{"compound": "hexagonal GaP", "space_group": "P6₃/mmc", "system": "under an applied pressure of 3 GPa", "method": "GFN1-xTB (tight binding)", "mean atomic volume [Å³ per atom]": 24.9, "lab value": "GaP (F-43m) at ambient pressure: volume 20.24 Å³/atom (diffraction)"}
{"compound": "Ba3HfPb2O9", "space_group": "P4/mmm", "method": "WC", "density of states within about 0.4 eV of the Fermi energy [states/eV per atom]": 0.317}
{"compound": "triclinic La₃GeI₅", "space_group": "P-1", "method": "DFT-PBEsol", "ρ_calc [g/cm³]": 5.308, "mean nearest-neighbour (NN) spacing [Å]": 3.014, "a-axis length [Å]": 8.454, "b-axis length [Å]": 9.793, "unit cell dimension c [Å]": 9.904, "average first-shell bond length around the Ge site [Å]": 2.316}
{"compound": "tetragonal NiCo₄Si₁₀", "space_group": "I4/mmm", "method": "SevenNet-l3i5 (machine-learned potential)", "ΔE_f [eV atom⁻¹]": -0.48}